Calculated properties

* rhombohedral BiScPb2O6 in R-3, #148: HSE06 hybrid DFT average volume per atom 14.1 Å3/atom
* Cs2K2CdAsP in R3m: r2SCAN meta-GGA average volume per atom 42.4 Å3/atom
* tetragonal NiPt5Fe4 in P4/mmm, #123: EAM (force field) average volume per atom 12.8 Å3/atom
* monoclinic ZnCd4Se2S2Te in C2, #5: DFT (PBEsol) average volume per atom 26.6 Å3/atom
* monoclinic SZO (SrZrO3) in C2/c, #15: rigid-ion Morse (force field) average volume per atom 16.2 Å3/atom [lab value: SrZrO3 (Pnma): volume 13.79 Å³/atom (diffraction)]
* Cr2CoNi5 in I4/mmm: MEAM (force field) average volume per atom 11.1 Å3/atom
* CaIrO3-type magnesium metagermanate: DFT (PBEsol) average volume per atom 9.2 Å3/atom [lab value: MgGeO3 (C2/c): volume 10.88 Å³/atom (293 K, diffraction)]
* monoclinic VH4O2I2 in C2/m, #12: MS-B86bl average volume per atom 20.3 Å3/atom
* monoclinic Au2InSb in Cm, #8: DFT (PBEsol) average volume per atom 22.7 Å3/atom
* tetragonal InHg2AgSe4 in I-42m, #121: PET-MAD-S 1.6 (machine-learned potential) average volume per atom 28.9 Å3/atom
* rhombohedral WLi3O3F3 in R3, #146: r2SCAN meta-GGA average volume per atom 10.2 Å3/atom
* orthorhombic Cu2CoTi in Fmmm, #69: BEEF-vdW average volume per atom 12.5 Å3/atom
* tetragonal nickel monosilicide (NiSi) in P4/mmm, #123: DFT (PBEsol) average volume per atom 11.0 Å3/atom [lab value: NiSi (Pnma): volume 12.15 Å³/atom (diffraction)]
* Cd3Y3Au2Ag in P-62m: rMS-RPBEl average volume per atom 22.8 Å3/atom
* hexagonal ZnYMg in P-62m, #189: DFT (PBEsol) average volume per atom 22.0 Å3/atom
* Ba2Rh in P42/mnm: MACE-MPA-0 (machine-learned potential) average volume per atom 42.5 Å3/atom
* orthorhombic Zr3Se2 in Fmmm, #69: DFT (PBEsol) average volume per atom 20.8 Å3/atom
* FeInGaSe4 in I-4: DFT (PBEsol) average volume per atom 24.9 Å3/atom
* monoclinic Al2Ga5In3P6As4 in C2, #5: SG4 average volume per atom 22.6 Å3/atom
* orthorhombic NiFeZr5Hf in Fmm2, #42: DFT (PBEsol) average volume per atom 18.7 Å3/atom
* tetragonal Cu4AgLi3Ba4As8 in I-42m, #121: HSE06 hybrid DFT average volume per atom 21.1 Å3/atom
* trigonal CrMgRb2H6 in P-3m1, #164: r2SCANh average volume per atom 15.8 Å3/atom
* orthorhombic Co2RhHf3 in Cmmm, #65: DFT (PBEsol) average volume per atom 15.6 Å3/atom
* monoclinic CuMgSrF8 in Cm, #8: DFT (PBEsol) average volume per atom 13.6 Å3/atom
* tetragonal Ni2TiZrGe2 in P-4m2, #115: r2SCAN+rVV10 average volume per atom 15.7 Å3/atom
* cubic Ga2Y6O in Fm-3m, #225: SevenNet-l3i5 (machine-learned potential) average volume per atom 23.4 Å3/atom
* ScRhCoIn in F-43m: DFT (PBEsol) average volume per atom 15.2 Å3/atom
* orthorhombic BiIn3S2SeTe3 in Imm2, #44: r2SCAN meta-GGA average volume per atom 27.9 Å3/atom
* Pt3Te8 in R-3: DFT (PBEsol) average volume per atom 24.5 Å3/atom
* tetragonal hafnia: r2SCAN+D3(BJ)-ATM average volume per atom 11.0 Å3/atom [lab value: HfO2 (P21/c): volume 11.53 Å³/atom (diffraction)]
* trigonal Ga3PSb2 in P3m1, #156: DFT (PBEsol) average volume per atom 25.6 Å3/atom
* orthorhombic WTi4Hf in Cmmm, #65: HSE06 hybrid DFT average volume per atom 18.0 Å3/atom